First-principles data

formula, space group, system, method, result, measured
InBPAs, Pmm2, -, PET-OMat-S (machine-learned potential), bulk elastic modulus 81 GPa, -
AgGa₃As₂Te₂, P4̄m2, -, LC-ωPBE, calculated lowest direct band-gap energy E_dir 5.375 eV, -
SrO₃, Aea2, -, r²SCAN, calculated VBM–CBM gap 2.88 eV, -
CdI2-type HfSe₂, -, "+1.5% (0001) biaxial strain, out-of-plane dimension fixed", r2SCAN+D3(BJ), calculated lowest direct band-gap energy E_dir 1.727 eV, "unstrained HfSe2 (1T, P-3m1): smallest direct gap 2.02 eV (reflectivity)"